First-principles data

formula  space group  case  theory  remark  result  lab value
zinc-blende HgSe  F-43m  +4.5% biaxial strain in the (001) plane  r²SCAN  without LO-TO splitting  top zone-centre optical mode 115 cm-1  unstrained HgSe (F-43m): highest zone-centre phonon = 133 cm⁻¹ (90 K, Raman scattering)
EuGe2-type CaSi2  P-3m1  -  vdW-DF  -  E_form -0.39 eV atom⁻¹  CaSi2 (R-3m): formation enthalpy = -151 kJ/mol
MoSi2-type Hf2Cu  -  -  r²SCAN  -  density of states N(E) averaged over approximately EF ± 0.2 eV 0.469 states/eV per atom; Fermi-surface average of vF 3.963 10⁵ m/s  -
Sr2TiSnO6  P4/mmm  -  r²SCANh  -  calculated minimum direct energy gap 3.615 eV  -
PbTiO3  Amm2  on the lattice of BaTiO3  PBEsol  -  electron effective mass m* 0.89 m0  -
cadmium zinc telluride CdZnTe2  P-4m2  -  LDA  -  wavenumber of the lowest-lying optical phonon at the Brillouin zone centre (negative if imaginary) 43.52 cm-1  -
NiPt  Imm2  -  EAM (force field)  -  mean atomic volume 12.6 Å3/atom  -
PdAu4  C2/m  -1.5% biaxial strain in the (010) plane  PBEsol  doubtful  ΔE vs. the undeformed cell 3.639 meV atom⁻¹  -
ZnSiO3  Cm  -  PBEsol  -  cell parameter a 11.94 Å; cell parameter along the b axis 2.812 Å; c 6.216 Å; density 4.722 g cm⁻³; ⟨dNN⟩ 1.742 Å; angle β between the conventional lattice vectors a and c 107.5 deg  ZnSiO3 (amorphous): density = 3.86 g/cm³ (glass)
Al1 As4 In5 Sb2  Pmm2  -  SevenNet-l3i5 (machine-learned potential)  -  ΘD (elastic) 205.5 K  -
ZnLi intermetallic  Pm-3m  -  PBEsol  -  bulk modulus 41 GPa  -
K3NaSe2O6  P-3  -  PBEsol  -  mean atomic volume 17.1 Å3/atom  -